Computed values

When NTi (P6_3/mmc, hexagonal) is calculated with DFT-PBEsol (remark: doubtful), the mean Fermi velocity is 3.623 10⁵ m/s. When FeMnW2 (P4/mmm, tetragonal) is calculated with DFT (LDA) (remark: doubtful), the mean Fermi velocity is 2.418 10⁵ m/s. We ran DFT (LDA) on SrCN2 (R-3m) and found that its mean Fermi velocity is 3.585 10⁵ m/s. When cubic O3Re (+1.5% equibiaxial strain in (110)) is calculated with PW91, the mean Fermi velocity is 8.396 10⁵ m/s. When ThAu2 (P6/mmm) (at 3 GPa) is calculated with rSCAN (remark: doubtful), the mean Fermi velocity is 4.798 10⁵ m/s. We ran DFT-r2SCAN on delta-NNb and found that its mean Fermi velocity is 8.992 10⁵ m/s, its shear modulus (Hill average) is 128.0 GPa, its Young's modulus (Hill average) is 339.5 GPa, its energy relative to the P63/mmc structure is 203.7 meV/atom, its Poisson's ratio (Hill average) is 0.326 and its longitudinal speed of sound in a polycrystal is 7.744 km/s. Measurements on it find a shear modulus of 165 GPa (Voigt average of elastic constants measured by neutron scattering), a Young's modulus of 360 GPa (cubic, 298 K) and a Poisson's ratio of 0.26 (sound velocity). Measurements on NNb (hexagonal epsilon-NNb, P63/mmc) find a longitudinal speed of sound of 8.77 km/s (ceramic, 300 K, ultrasonic interferometry). We ran DFT-PBEsol on NbRu (P4/mmm, tetragonal) (under 20 GPa) and found that its mean Fermi velocity is 5.005 10⁵ m/s. When BiCaTl (F-43m, cubic) is calculated with DFT-PBEsol, the mean Fermi velocity is 6.079 10⁵ m/s. When rock-salt ZrN (Fm-3m) is calculated with SCAN (remark: doubtful), the mean Fermi velocity is 10.49 10⁵ m/s. We ran DFT (LDA) on IrAu (Pm-3m) (remark: doubtful) and found that its mean Fermi velocity is 3.837 10⁵ m/s. We ran DFT-PBEsol on GaInNSb (R3m, rhombohedral) (+1% equibiaxial strain in (0001)) (remark: doubtful) and found that its mean Fermi velocity is 4.592 10⁵ m/s and its energy relative to the unstrained cell is 1.337 meV/atom. We ran DFT-PBE on BaGd (Pm-3m, cubic) ((001) biaxial strain, ε∥ = +2%, ε⊥ = 0) and found that its mean Fermi velocity is 1.807 10⁵ m/s and its largest spin moment on one atom is 7.083 μB. When L12 Ni3Pt is calculated with r²SCAN+rVV10 (remark: doubtful), the mean Fermi velocity is 2.702 10⁵ m/s. When AlInNSb (P3m1, trigonal) (shear strain of +3% between the [11-20] and [1-100] directions) is calculated with DFT-PBEsol (remark: doubtful), the mean Fermi velocity is 4.188 10⁵ m/s and the energy relative to the unstrained cell is 0.506 meV/atom. We ran LAK on TaVCSn (Pmm2) (remark: doubtful) and found that its mean Fermi velocity is 3.276 10⁵ m/s. We ran DFT-r2SCAN on simple cubic Bi (Pm-3m) (remark: doubtful) and found that its mean Fermi velocity is 17.57 10⁵ m/s. We ran DFT-PBEsol on YNbMo2 (P2/m) (remark: doubtful) and found that its mean Fermi velocity is 3.805 10⁵ m/s. When Al2Ta (Fm-3m, cubic) (cell parameters taken from MoAl2) is calculated with DFT-PBE, the mean Fermi velocity is 3.978 10⁵ m/s. We ran DFT-PBEsol on PdFe (R-3m) (on the lattice of NiFe) and found that its mean Fermi velocity is 4.301 10⁵ m/s and its largest spin moment on one atom is 2.640 μB. As measured, unstrained PdFe (CuAuI type, P4/mmm) has an ordered moment of 2.85 μB (for Fe). When InCuOTe (Pmm2) (on the lattice of ScCuOTe) is calculated with WC, the mean Fermi velocity is 2.780 10⁵ m/s. We ran DFT-r2SCAN on Ag (Fm-3m, cubic) and found that its mean Fermi velocity is 14.66 10⁵ m/s, its shear modulus (Hill average) is 30.43 GPa, its Young's modulus (Hill average) is 83.28 GPa, its elastic constant C11 is 126.7 GPa, its elastic constant C12 is 94.47 GPa and its elastic constant C44 is 46.49 GPa. Experiment gives it a shear modulus of 30.3 GPa (fcc), a Young's modulus of 79 GPa (polycrystal, 291 K, worked, static or longitudinal vibrations), a C11 of 122 GPa (cubic, single crystal, 298 K, adiabatic), a C12 of 91.5 GPa (single crystal, 293 K, ultrasonic) and a C44 of 46.1 GPa (single crystal). When CoGeNiSi (P4mm, tetragonal) is calculated with DFT (LDA), the mean Fermi velocity is 3.429 10⁵ m/s. We ran MS2 on BiSb (Fm-3m, cubic) and found that its mean Fermi velocity is 7.525 10⁵ m/s and its energy relative to the P2/m structure is 9.47 meV/atom. When BaHg3 (Pm-3m, cubic) is calculated with DFT-r2SCAN (remark: doubtful), the mean Fermi velocity is 4.636 10⁵ m/s. We ran DFT-PBE on AuPd (R-3m, rhombohedral) and found that its mean Fermi velocity is 4.903 10⁵ m/s. We ran DFT-PBEsol on AlRu (P-6m2, hexagonal) (cell parameters taken from RuIr) (remark: doubtful) and found that its mean Fermi velocity is 4.972 10⁵ m/s. We ran MS2 on CoGa2Ru (Fm-3m, cubic) and found that its mean Fermi velocity is 7.527 10⁵ m/s. When PdIr (R-3m) (+1.2% biaxial strain in the (0001) plane) is calculated with DFT-PBE, the mean Fermi velocity is 3.897 10⁵ m/s, the energy relative to the unstrained cell is 6.540 meV/atom and the mean in-plane stress, positive in tension is 5.592 GPa. When HfN2Nb (P4/mmm, tetragonal) is calculated with RPBE (remark: doubtful), the mean Fermi velocity is 7.899 10⁵ m/s. We ran DFT-PBEsol on Cu3Ru (Cmmm, orthorhombic) (cell parameters taken from CoCu3) and found that its mean Fermi velocity is 5.077 10⁵ m/s. When ordered CeTe0.5S0.5 (P4/mmm, tetragonal) is calculated with DFT-PBEsol, the mean Fermi velocity is 1.000 10⁵ m/s and the largest spin moment on one atom is 0.677 μB. We ran r²SCAN+SOC on PtPbSeTe (P4/mmm) (remark: doubtful) and found that its mean Fermi velocity is 8.839 10⁵ m/s.